Simulation summary

| compound | functional | V/N [Å³/atom] | experiment |
|---|---|---|---|
| langasite-type STGS | r²SCAN | 13.2 | volume = 13.15 Å³/atom (diffraction) |